Computed values

Compound & Space group & Case & Theory & Remark & Result & expt. \\
\hline
Ca2O2BrCl & C2/m & - & r2SCAN+D3(BJ) & doubtful & average electron effective mass 1.33 m_e & - \\
In3GaP3As & Amm2 & +3% biaxial strain in the (001) plane, other dimensions held & GW (G0W0 from r2SCAN) & - & calculated direct band gap 0.780 eV & - \\
CoGe2 (cobalt digermanide) & Pnnm & - & PET-OMat-S (machine-learned potential) & - & E − E(I4/mcm) 62.05 meV/atom & - \\
TaNbPt2Au8 & C2/m & - & PET-OMat-S (machine-learned potential) & without LO-TO splitting & highest optical phonon frequency at Γ 178 cm⁻¹ & - \\
1T-titanium disulfide & - & -1% [11-20] uniaxial strain & GFN1-xTB (tight binding) & doubtful: it relaxed to a cell whose proportions differ from the given one's by over 8% & volume 17.2 Å³ per atom & unstrained TiS2 (P-3m1): volume 19.14 Å³/atom (diffraction) \\
ordered Ba0.25Ca0.75Se & P4/mmm & external pressure of 8 GPa & PBEsol & - & low-frequency dielectric constant 13.4 & - \\
Co2AlSi & Fm-3m & ε_biax = +0.8% in the (110) plane & HISS & - & volume 10.8 Å³ per atom & - \\
Sc2InAlN4 & C2/m & -0.8% [100] uniaxial strain & r2SCAN & without LO-TO splitting & highest optical phonon frequency at Γ 671 cm⁻¹ & - \\
YNbO4 (yttrium niobate) & P2/c & - & r2SCAN & - & lowest zone-center optical phonon frequency (negative if imaginary) 138.7 cm⁻¹; mean phonon thermal conductivity κ_ph at a temperature of 300 K 6.999 W m⁻¹ K⁻¹; isotopically pure lattice thermal conductivity κ_pure at 300 K, averaged over x, y and z 7.002 W m⁻¹ K⁻¹ & - \\
TaNi & P4/nmm & ε_biax = +1.5% in the (001) plane & PET-MAD-S 1.6 (machine-learned potential) & - & E_strain 7.413 meV/atom; average of the two in-plane principal stresses (tension taken as positive) 5.433 GPa & - \\
Cd3S2Se & Cmc21 & - & r2SCAN & - & calculated direct band gap 1.448 eV & - \\
Mg2ZnN2 & C2/m & - & optB86b-vdW & - & calculated VBM–CBM gap 0.75 eV & - \\
Hf3ZrCN3 & Pm-3m & - & SG4 & - & volume 11.6 Å³ per atom & - \\
SrSc2S2Se2 & Cccm & - & PBEsol & - & volume 26.5 Å³ per atom & - \\
CuScAl4O8 & R3m & - & PBEsol & - & K_0 187 GPa & - \\
ordered Sn0.125Si0.875 & P-4m2 & ε_biax = +1% in the (001) plane & PET-MAD-S 1.6 (machine-learned potential) & - & volume 22.0 Å³ per atom & - \\
ordered Ti0.5Hf0.5B & Amm2 & - & PBEsol+DMFT & - & largest screened d-shell local moment in the paramagnetic phase 0.125 μB; largest instantaneous d-shell magnetic moment 1.567 μB; quasiparticle mass renormalisation 1.092 & - \\
Sr2PtZn & R3m & - & r2SCAN & without LO-TO splitting & highest optical phonon frequency at Γ 187 cm⁻¹ & - \\
In4NPAs2 & P3m1 & ε_biax = -1.5% in the (10-10) plane & PBEsol & - & lowest zone-center optical phonon frequency (negative if imaginary) 30.13 cm⁻¹ & - \\
SrLaIr4 & F-43m & - & PET-OMat-S (machine-learned potential) & - & lowest zone-center optical phonon frequency (negative if imaginary) 44.46 cm⁻¹ & - \\
ordered Hg0.2Zn0.8Te & P3m1 & - & r2SCAN & - & formation energy per atom -0.47 eV per atom & - \\
Cs4InF5 & I4 & - & r2SCAN & - & calculated VBM–CBM gap 3.95 eV & - \\
AsSb3Se3Te3 & Pm & - & BEEF-vdW & - & formation energy per atom -0.15 eV per atom & - \\
ZrVRu2 & Fm-3m & - & r2SCAN & - & N(E) within ~0.2 eV of E_F 1.046 states/eV per atom; avg. Fermi velocity v_F 2.563 10⁵ m/s; direction-averaged Drude plasma frequency 3.806 eV; directionally averaged resistivity–mean free path product 11.90 10⁻¹⁶ Ω m² & - \\
ordered Ca2Si0.5Ge0.5 & R-3m & - & r2SCAN & - & Hill-averaged shear modulus G_H 27.12 GPa; E_Hill 65.94 GPa; elastic constant C11 73.01 GPa; elastic constant C12 18.99 GPa; elastic constant C13 24.02 GPa & - \\
SrCa2S3 & P-3m1 & lattice fixed to that of SrCa2Se3 & M11 & - & calculated VBM–CBM gap 8.04 eV & - \\
Nb4Rh4Bi3Sb & P-43m & - & HSE06 & - & volume 20.4 Å³ per atom & - \\
Mg4Au4GaSn3 & P-43m & - & rev-vdW-DF2 & - & N(E) within ~0.4 eV of E_F 0.339 states/eV per atom & - \\
MnHfBr6 & R-3 & lattice fixed to that of MnPtBr6 & HSE06 & - & maximum site-projected spin moment 4.629 μB & - \\
Ba2MnO3 & Immm & lattice fixed to that of Sr2MnO3 & HSEsol & - & N(E) within ~0.2 eV of E_F 0.061 states/eV per atom; spin polarization around the Fermi energy 28.92 %; maximum site-projected spin moment 2.900 μB & - \\
TiNi5 & Cmmm & -2% [001] uniaxial strain & r2SCAN & - & lowest zone-center optical phonon frequency (negative if imaginary) 174.6 cm⁻¹ & - \\
orthorhombic copper germanium selenide & Imm2 & - & PBEsol & - & calculated VBM–CBM gap 0.00 eV & band gap 0.78 eV \\